First-principles data

xenotime holmium phosphate by PBE+D3 → bulk modulus 150 GPa; vs experiment: bulk modulus = 152 GPa (zircon, single crystal, 300 K, high-pressure single-crystal XRD)
layered LiCoO2 (R-3m) by r²SCAN+rVV10 (remark: without LO-TO splitting) → highest zone-center phonon frequency 613 cm-1; vs experiment: highest zone-centre phonon = 595 cm⁻¹ (rhombohedral layered, Raman spectroscopy)
AlB2-type lutetium diboride (P6/mmm) by r²SCAN+rVV10 → cohesive energy 6.53 eV per atom
tetragonal Nb5Ge3 by DFT (LDA) → lattice constant a 10.053 Å, lattice constant c 5.061 Å; vs experiment: a = 10.146, c = 5.136 Å (W5Si3 type)
Cs2Hg3I8 (Cm) by r²SCAN, corrected for spin-orbit coupling → formation energy -0.83 eV/atom
hexagonal close-packed terbium by rev-vdW-DF2 → isotropic shear modulus 24.2 GPa, isotropic Young's modulus 60.9 GPa, isotropic Poisson's ratio 0.258, elastic constant C11 73.4 GPa, elastic constant C12 23.1 GPa, elastic constant C13 25.0 GPa; vs experiment: shear modulus = 23 GPa (polycrystal, 298 K), Young's modulus = 55.7 GPa (hcp, 298 K), Poisson's ratio = 0.261 (α, 298 K), C11 = 69.2 GPa (single crystal), C12 = 25 GPa (single crystal), C13 = 22.99 GPa (single crystal, 295 K, ultrasonic pulse superposition)
Heusler Rh2CuSn (Fm-3m) by DFT (PBE) → volume 15.0 Å³/atom; vs experiment: volume = 14.51 Å³/atom (diffraction)
MnPd (Pm-3m) by vdW-DF2 → spin moment of Mn 3.85 μB; vs experiment: MnPd (CuAuI type, P4/mmm): ordered moment = 4.4 μB (for Mn, 298 K, neutron diffraction)